First-principles data

crystal & space group & experiment & method & volume [Å³ per atom] \\
\hline
Cs$_3$AuSn$_4$ & #59 & - & r²SCAN & 44 \\
Pb$_8$Ti$_{15}$SiO$_{48}$ & #8 & - & B3LYP & 12 \\
As$_2$TeSe$_6$ & #12 & - & r²SCAN+rVV10 & 24 \\
K2In7Bi & P-4m2 & - & r²SCAN+rVV10 & 31 \\
TiTaC$_2$ & #166 & - & r²SCAN & 11 \\
L12 scandium trialuminide & #221 & - & MS2 & 17 \\
Na$_3$Pt$_4$Ge$_4$ & #217 & - & r²SCAN & 20 \\
SrZnGe$_2$ & #63 & - & r²SCAN & 22 \\
Pd$_2$Ag$_2$Zn & #139 & - & r²SCAN & 15 \\
K$_2$AgAs & #63 & K2AgAs (C2221): volume = 29.86 Å³/atom (diffraction) & r²SCANh & 30 \\
Li$_2$PtIn & #216 & - & r²SCAN & 16 \\
BaPt2Bi2 & P21/m & - & r²SCAN & 26 \\
Pb$_{18}$TiSnO$_{22}$ & #79 & - & HSE06+D3 & 18 \\
NaPd$_6$Si$_4$ & #187 & - & r²SCAN & 15 \\
Cs$_{16}$SF$_{15}$ & #225 & - & r²SCAN & 25 \\
LaPt$_4$In$_6$ & #121 & - & r²SCAN+rVV10 & 22 \\